Computed values

ordered MoS0.5SeTe0.5 [P3m1, No. 156], V_Mo^0 (next to 3 Se and 3 Te), biaxial ε∥ = +1.6% on (0001), 24 atoms/cell / LDA (remark: doubtful: the moment doesn't fit the electron count, so bands are partly filled on this k-mesh) / net spin magnetization integrated over the cell: 0.723 Bohr magnetons / largest on-site spin moment: 0.062 Bohr magnetons
corundum-type indium(III) oxide(10-11) surface [R-3c, No. 167], 9.2 Å thick film / PBE0@PBE / ionization potential (IP): 8.39 eV [measured: In2O3 (Ia-3): ionisation energy = 8.15 eV]
HfRh3 [Pm-3m, No. 221], V_Rh^0, 32 atoms/cell / TPSS / density of states N(E) averaged over approximately EF ± 0.4 eV: 0.936 states/eV per atom
Fe3Ni2 [Immm], (001) surface, 13.1 Å film / PBEsol / workfunction: 4.56 eV
Zr2TaC [P63/mmc], neutral Zr vacancy, 32-atom cell / r²SCAN / density of states N(E) averaged over approximately EF ± 0.4 eV: 0.681 states/eV per atom
ordered In0.75Ga0.25Sb0.25P0.75 [R3m, No. 160], Sb_Ga^0, 32-atom supercell, referenced to the pure elements / LDA / energy of formation: 1.72 eV
In2Ga2AlPAs4 [Cm] / LAK (remark: doubtful: it includes the strain energy of another functional's geometry) / E_mix (ref. Ga4AlPAs4 and In4AlPAs4, both Imm2): 12.50 meV/atom
HfZrN2 [P-6m2] / PBEsol / lowest zone-center optical phonon frequency (negative if imaginary): 156.3 cm-1
Ti2CrN3(110) surface [I4/mmm, No. 139], 6.3 Å thick film / PBE / magnetic moment: 0.42 μB/atom
ordered NiAs0.5Sb0.5 [P-6m2, No. 187] / MACE-MPA-0 (machine-learned potential) / mean atomic volume: 16.2 Å^3/atom
BiSbAs2O10 [P-1, No. 2], V_O^0 (site 2 of 5), 28 atoms/cell / PBE0@PBE (remark: doubtful) / calculated largest Eg near the Fermi energy: 2.274 eV
Hf2CSn MAX phase [P63/mmc], neutral N interstitial, 32-atom cell / LAK / density of states N(E) averaged over approximately EF ± 0.4 eV: 0.297 states/eV per atom
iron(II) sulfide [P4/nmm, No. 129], 2D slab, 5 ML / PBE+D3(BJ) (remark: doubtful) / average nearest-neighbor distance: 2.157 Å / vertical distance between the top and bottom atoms: 21.99 Å / mean interlayer distance: 4.887 Å
HfZr2NbN4 [P-6m2], O substituting for N (next to 3 Nb and 3 Zr), 1 in 16 / PBEsol / length of lattice vector a: 3.089 Å / c-axis lattice parameter: 10.96 Å / doped-site bond distance d_avg, averaged over the 6 nearest neighbours: 2.288 Å / change in cell volume per atom: 0.162 %
ordered GeS0.5Se0.5 [Pmc21, No. 26], 2D slab, 1 monolayer / LDA / ionization potential (IP): 4.64 eV [measured: GeS0.5Se0.5 (alloy, Pnma): ionisation energy = 5.6 eV (XPS)]
B19 Mg0.5Cd0.5(110) surface, 5.5 Å thick film / PBE / average nearest-neighbor distance: 2.963 Å / geometric slab thickness excluding atomic radii: 3.019 Å / shortest interatomic contact: 2.961 Å